r²SCAN+U+rVV10 gives FePdCl6 (C2) a density of 3.35 g/cm³ and an energy above competing phases of 15 meV/atom. DFT-PBEsol predicts that LaRu2 (P63/mmc) has a volume of 18.3 Å³/atom. As measured, LaRu2 (Fd-3m) has a volume of 19.10 Å³/atom (diffraction). DFT-r2SCAN predicts that LiBaNpN3 (Cmcm) has a largest atomic moment of 1.21 μB, a magnetisation of 0.00 T and a lead of parallel spins over the best other order of -35 meV per magnetic atom. r²SCAN+D4 gives Bi5Te4I (R3m) an energy of formation of -0.25 eV/atom. DFT-HSE06 predicts that TlFeSe2 (C2/m) has a computed band gap of 1.81 eV. Measurements on it find a band gap of 0.68 eV (electrical conductivity vs temperature). DFT-r2SCAN gives MnCoIrSi (I-4m2) a density of 11.09 g/cm³, an energy above competing phases of 237 meV/atom, a cohesive energy of 5.27 eV/atom and a states at Fermi level of 0.48 per eV per atom. r²SCAN+U gives Cs2MnBr6 (Fm-3m) a volume of 34.7 Å³/atom. DFT-r2SCAN predicts that LuRu2 (Fd-3m) has a bulk modulus of 190 GPa. r²SCAN+U predicts that FeThF6 (P-1) has a computed least direct gap of 3.46 eV. G0W0 with the Bethe-Salpeter equation (from r²SCAN) predicts that CsAlI4 (I-4) has an energy of the lowest direct exciton by G0W0 and the Bethe-Salpeter equation of 4.92 eV and a computed binding energy of the exciton that the optical gap counts of 1.14 eV. r²SCAN+rVV10 gives CsBiMo2O8 (P-3) a volume of 19.9 Å³/atom. r²SCAN+rVV10 gives NiMn3S4 (Fmm2) a volume of 19.8 Å³/atom.